Computed values

Nb2WSiGe5 (space group C2) by DFT (PBEsol) → V/N 15.3 Å³ per atom
NpAlGa intermetallic (space group P6/mmm), +2.4% biaxial strain parallel to (0001) by DFT (PBEsol) → net magnetic moment μ 1.22 μB/atom
SnPt2S2Se4 (space group P3m1) by r2SCAN+D3(BJ) → V/N 21.8 Å³ per atom
barium silver copper fluoride BaAg2CuF8 (space group I-4) by DFT (PBEsol) → V/N 13.9 Å³ per atom
copper(I) ferrite (space group P6_3/mmc), moments alternating up-down-up-down by AM05+U (remark: doubtful: it relaxed to a cell whose proportions differ from the given one's by over 8%) → net magnetic moment μ 0.00 μB/atom; vs expt.: CuFeO2 (delafossite, rhombohedral, R-3m): saturation moment per atom 1.25 μB (powder, in a saturating field, 8 K, pulsed-field magnetization)
α-oxygen (O), [010] axis strained uniaxially by +1% by HISS (remark: doubtful: a reported test of magnetic order or of stability may not show what is said of it) → net magnetic moment μ 1.00 μB/atom
TiCrIrZn intermetallic (space group F-43m), parallel magnetic moments by DFT (PBEsol) → mean density of states in a window of roughly ±0.4 eV centred on E_F 0.424 states/eV per atom, near-E_F spin polarization -59.11 %, maximum local spin moment 2.783 μ_B
Fe2Mn (space group P-3m1) by DFT (PBEsol) → V/N 10.7 Å³ per atom